First-principles data

Measurements on Mg0.25Zn0.75O (alloy, wurtzite, P63mc) find a band gap of 3.8 eV (film, 300 K, optical absorption). ordered Mg₀.₂₅Zn₀.₇₅O [Pmn2₁, orthorhombic] was studied in r2SCAN, where its calculated bandgap energy equals 1.9 eV.